First-principles data

Task: estimate the PBE+D3(BJ) result for hexagonal ReAsF [P-6m2].
Answer: lattice constant a 2.826 Å, lattice parameter c 12.72 Å, mass per unit volume 10.57 g/cm³, average nearest-neighbor distance 2.482 Å, smallest first-neighbour distance of fluorine 2.377 Å and first-shell F bond distance (max.) 2.377 Å

Q: What does DFT-PBEsol give for tetragonal TiSi<sub>3</sub>C<sub>4</sub> [P-4m2] (+1.2% uniaxial deformation along [001])?
A: The lattice constant a is 3.116 Å, the lattice parameter c is 9.086 Å, the mass per unit volume is 3.392 g/cm³, the average nearest-neighbor distance is 1.910 Å, the smallest first-neighbour distance of titanium is 2.016 Å and the first-shell Ti bond distance (max.) is 2.016 Å.

In the lab, LaScO3 (Pnma) shows a = 5.794, b = 8.095, c = 5.678 Å (295 K, on the paper's own axes). In the lab, unstrained LaScO3 (perovskite, Pnma) shows a density of 5.786 g/cm³ (from unit-cell volume).
Task: estimate the DFT-PBE result for orthorhombic LaScO<sub>3</sub> [Pnma] ((001)-plane biaxial strain: -1.2%).
Answer: lattice constant a 5.768 Å, unit-cell parameter b 8.048 Å, lattice parameter c 5.754 Å, mass per unit volume 5.766 g/cm³, average nearest-neighbor distance 2.162 Å and smallest first-neighbour distance of lanthanum 2.390 Å

Task: estimate the DFT-PBEsol result for WMo3N4 [P-6m2].
Answer: lattice constant a 2.834 Å, lattice parameter c 11.34 Å, mass per unit volume 11.11 g/cm³ and average nearest-neighbor distance 2.141 Å